Formula, Space group, System, Method, Remark, Result, lab value
PX-phase PbTiO3, -, "biaxial ε_∥ = -1%, (110) plane", SevenNet-0 (machine-learned potential), -, V/N 15.2 A^3/atom, "unstrained PbTiO3 (I4/m): volume 14.65 Å³/atom (293 K, diffraction)"
Sr3HfTi2O9, P4/mmm, +1.2% [001] uniaxial strain, DFT-r2SCAN, -, V/N 12.7 A^3/atom, -
TiV2NbO8, Pmmm, at 20 GPa, DFT-PBE, -, magnetization M 0.23 μ_B/atom, -
Cd4TeSSe2, P3m1, "biaxial ε_∥ = +1.5%, (0001) plane", DFT-PBEsol, doubtful: the gap is so narrow that the bands may be crossed or inverted, calculated band gap 0.04 eV, -
GaAl3O6, R-3, +2% [11-20] uniaxial strain, DFT-PBE, -, V/N 9.2 A^3/atom, -
RuCo3Si4, R3, "biaxial ε_∥ = +1.5%, (10-10) plane", MACE-MPA-0 (machine-learned potential), -, V/N 11.6 A^3/atom, -
Ti3C2Si, P63/mmc, +3% biaxial strain in the (0001) plane, DFT-PBE, -, V/N 12.6 A^3/atom, unstrained Ti3C2Si (P63/mmc): volume 11.96 Å³/atom (diffraction)
chalcopyrite CuInSe2, I-42d, at 1 GPa, DFT (LDA), -, lowest zone-center optical phonon frequency (negative if imaginary) 56.07 cm-1, -